[GGA-PBE] ordered AlAs0.25P0.25Sb0.5 (space group Pm), Pm configuration, 46% heteroatomic pairs: computed electronic band gap = 0.71 eV
[GGA-PBE] Cd2SeTe (space group R3m), +3% biaxial strain in the (0001) plane: computed electronic band gap = 0.25 eV
[HSE] MnGaSe2I (space group P2/m): computed electronic band gap = 1.22 eV
[r²SCAN] Zr2CSi (space group R-3m): computed electronic band gap = 0.00 eV
[HSE] SrAl2ZrO6 (space group R32): computed electronic band gap = 5.02 eV
[DFT-LDA] 2H-AgAlO2: computed electronic band gap = 1.36 eV [observed: AgAlO2 (Pna21): band gap = 2.95 eV (powder)]
[GGA-PBEsol] ordered Hg0.5Zn0.5Te (space group R3m), shear strain of +3% between the [1-100] and [0001] directions: computed electronic band gap = 0.00 eV
[HSE06@PBE] WSe2, sheet: computed electronic band gap = 2.02 eV
[GGA-PBEsol] V2CoNiSi8 (space group R3m), biaxially strained by +2% in the (0001) plane: computed electronic band gap = 0.00 eV
[GGA-PBEsol] In2NP (space group P3m1), +0.8% biaxial strain in the (10-10) plane: computed electronic band gap = 0.00 eV
[PBE0@PBE] LiBiNF (space group R3m): computed electronic band gap = 2.94 eV
[GGA-PBE] CrFe3O6 (space group R3), +1% biaxial strain in the (0001) plane: computed electronic band gap = 0.39 eV
[GGA-PBE] ordered AlP0.25Sb0.75 (space group Pmm2): computed electronic band gap = 0.66 eV
[r²SCAN] β1-V2H, biaxially strained by +3% in the (001) plane: computed electronic band gap = 0.00 eV [observed: unstrained VH0.5 (alloy): band gap = 0 eV (a metal, no gap)]
[GGA-PBEsol] zinc-blende ZnS (space group F-43m), biaxially strained by -2% in the (001) plane: computed electronic band gap = 1.98 eV [observed: unstrained ZnS (sphalerite, F-43m): band gap = 3.6 eV (at Γ)]
[GGA-PBE] Cs2NaGaF6 (space group Fm-3m): computed electronic band gap = 5.69 eV